| Crystal | Space group | Case | Method | Remark | Result | expt. |
|---|---|---|---|---|---|---|
| 1L-MoSi$_{2}$N$_{4}$/1L-bismuth telluroiodide | - | - | r²SCAN+rVV10 with HSE06 band edges | - | conduction band discontinuity ΔE$_{c}$ (positive if higher in MoSi$_{2}$N$_{4}$) 1.742 eV | - |
| P-3m1 BaMg2As2(10-11) on Fm-3m PbSe(100) | - | - | r²SCAN+rVV10 with HSE06 band edges | this method missed its lab check | conduction band discontinuity ΔE$_{c}$ (positive if higher in BaMg$_{2}$As$_{2}$) 1.18 eV | - |
| Ca6IrTe2 | P-62m | - | r²SCAN+rVV10 | - | principal EFG component V$_{zz}$ at the Ir site 18.4 ×10²¹ V/m²; Ir quadrupolar asymmetry parameter η$_{Q}$ 0.00; Ir quadrupolar coupling magnitude 364 MHz; highest nuclear quadrupole resonance frequency of iridium 182 MHz | - |
| MnPd$_{5}$Zn$_{4}$ | P4/mmm | - | r²SCAN + SOC | - | orbital moment of Mn for c-axis magnetisation 0.012 Bohr magnetons; m$_{L}$(Mn) with spins along the a direction 0.013 Bohr magnetons | - |
| Cr2Ni9Sn | P4/mmm | - | r²SCAN + SOC | - | magnetocrystalline anisotropy coefficient -0.38 MJ/m³; MAE -0.16 meV per magnetic atom | - |
| sulvanite-type Cu$_{3}$VTe$_{4}$ | P-43m | Mg on the Cu site, at the allowed chemical potentials that minimize its formation energy | r²SCAN+rVV10 with HSE06 band edges | further charges may be stable | formation energy E$_{f}$ of the defect with charge -1 for a Fermi level at the top of the valence band 1.88 eV | - |
| Sr3Ca5Mn8O24 | P4/mmm | - | r²SCAN + SOC | - | orbital moment of Mn for c-axis magnetisation -0.015 Bohr magnetons; m$_{L}$(Mn) with spins along the a direction -0.015 Bohr magnetons | - |
| Ag$_{3}$BiCd$_{2}$O$_{6}$ | C2/m | Fe on the Bi site, assuming phase equilibrium with the bulk decomposition products | r²SCAN with HSE06 band edges | - | formation energy with the Fermi level at midgap 0.84 eV | - |
| MoFe$_{2}$P$_{12}$ | Pbcn | P monovacancy, 8d site (0.17, 0.02, 0.8) | r²SCAN with HSE06 band edges | - | charge-state transition level (0/1-) referenced to the VBM 0.57 eV; charge-state transition level (0/1-) under the CBM 0.07 eV | - |
| SrTaF7 | P21/m | W on Ta's site | r²SCAN with HSE06 band edges | Its formation energy is below zero at every Fermi level, so either the crystal takes up this defect in bulk, or a competing phase that would limit it isn't listed | spectral width of the emission at room temperature (h⁺ capture, initial q = 0) 0.76 eV | - |
| AgPtF6 | C2/c | - | r²SCAN shifted to the HSE06 gap | - | direct contribution to the absorption coefficient at 589 nm 41 per μm | - |
| SrLaCuTe$_{2}$Se | Cmcm | - | r²SCAN+rVV10 and r²SCAN | - | m$_{pol}$ (holes) 0.95 m_e | - |
| LaMnNiSi$_{2}$ | I-4m2 | - | r²SCAN + SOC | - | orbital moment of La for c-axis magnetisation -0.004 Bohr magnetons; orbital moment of Mn for c-axis magnetisation 0.007 Bohr magnetons; m$_{L}$(La) with spins along the a direction 0.000 Bohr magnetons; m$_{L}$(Mn) with spins along the a direction 0.013 Bohr magnetons | - |
| Zr$_{6}$BCl$_{14}$ | Cmce | - | r²SCAN | - | average volume per atom 25.3 A^3/atom | volume = 24.75 Å³/atom (diffraction) |
| L12 ScIr3 | Pm-3m | - | r²SCAN | - | principal EFG component V$_{zz}$ at the Ir site -8.36 ×10²¹ V/m²; Ir quadrupolar asymmetry parameter η$_{Q}$ 0.00; Ir quadrupolar coupling magnitude 165 MHz; highest nuclear quadrupole resonance frequency of iridium 82.5 MHz | - |
| copper zirconium vanadium sulfide CuZrVS4 | No. 74 | - | r²SCAN + SOC | - | μ$_{orb}$ of Zr (spins ∥ b) -0.002 Bohr magnetons; orbital moment of Zr for c-axis magnetisation -0.002 Bohr magnetons | - |
| K3Cd2SbO6 | C2/m | Sb vacancy | DD-RSH-CAM | - | charge-state transition level (4-/5-) under the CBM 0.48 eV | - |
| strontium europium silver antimonide SrEuAg2Sb2 | No. 164 | - | r²SCAN+rVV10 | - | bare Sommerfeld coefficient 1.32 mJ/(mol K²) | - |
| franklinite (ZnFe$_{2}$O$_{4}$) | - | - | B3LYP | - | computed band gap 2.79 eV | optical gap = 1.9 eV |
| Ca$_{3}$Ga$_{3}$Ge$_{3}$O$_{14}$ | P321 | - | HSE | - | max abs(m) in O atomic spheres 0.26 Bohr magnetons | - |
| non-crystalline Ta$_{52}$Ni$_{48}$ | - | - | r²SCAN | a learned potential made the glass | Young modulus 134.205 GPa | - |
| Nb$_{28.57}$O$_{71.43}$ glass | - | Co on the Nb site, site-averaged | r²SCAN | the same calculation in HSE06 failed its lab check; a learned potential made the glass | charge-state transition level (2-/3-) referenced to the VBM 1.98 eV; charge-state transition level (3-/4-) referenced to the VBM 3.29 eV | - |
| ordered BaTe$_{0.5}$Se$_{1.5}$ | Immm | conduction electrons | HSE06 + SOC | - | Seebeck coefficient S at room temperature and doping concentration 1e+18 cm⁻³ 0 uV/K; Seebeck coefficient S at room temperature and doping concentration 1e+19 cm⁻³ 0 uV/K; Seebeck coefficient S at room temperature and doping concentration 1e+20 cm⁻³ 1 uV/K | - |
| ordered GaSb$_{0.75}$As$_{0.25}$ | I-42m | As on the Ga site | HSE | further charges may be stable | charge-state transition level (2+/1+) referenced to the VBM 0.15 eV; charge-state transition level (2+/1+) under the CBM 0.72 eV; charge-state transition level (1+/0) referenced to the VBM 0.50 eV; charge-state transition level (1+/0) under the CBM 0.37 eV | - |
| LuP3O9 | Cc | 300 K | r²SCAN | - | ω at 90% κ$_{ph}$ accumulation 406 cm-1 | - |
| 8H-SiC | - | Al on the C site, Wyckoff position 2b at (1/3, 2/3, 0.22) | r²SCAN with HSE06 band edges | further charges may be stable | charge-state transition level (3+/1+) referenced to the VBM 0.88 eV; charge-state transition level (3+/1+) under the CBM 1.78 eV; charge-state transition level (1+/0) referenced to the VBM 1.44 eV; charge-state transition level (1+/0) under the CBM 1.22 eV | - |
| KBH$_{4}$ | P4$_{2}$/nmc | B self-interstitial | r²SCAN with HSE06 band edges | further charges may be stable | zero-phonon energy for hole capture at a centre of charge 0 4.04 eV; Franck–Condon relaxation energy on hole trapping by the 0 charge state 3.05 eV | - |
| Ra$_{2}$YPtO$_{6}$ | Fm-3m | - | HSE | - | computed band gap 0.55 eV | - |
| Ca$_{3}$Co(CN)$_{3}$ | P6$_{3}$/m | at a temperature of 300 K | r²SCAN | - | κ$_{lat}$ (c axis) 4.0 W/(m K) | - |
| CaAg$_{2}$F$_{6}$ | P-1 | - | r²SCAN+rVV10 | - | computed smallest valence-to-conduction band separation at the same k-point 1.15 eV | - |
| Fe$_{5}$Ir | Cmmm | - | r²SCAN + SOC | - | μ$_{orb}$ of Ir (spins ∥ b) 0.058 Bohr magnetons; m$_{L}$(Ir) with spins along the a direction 0.073 Bohr magnetons | - |
| C10H17N3O6 | P-1 | - | r²SCAN+rVV10 shifted to the HSE06 gap | - | direct absorption edge (α = 10 μm⁻¹) 2.63 eV; direct contribution to the absorption coefficient at 589 nm 8.1 per μm | - |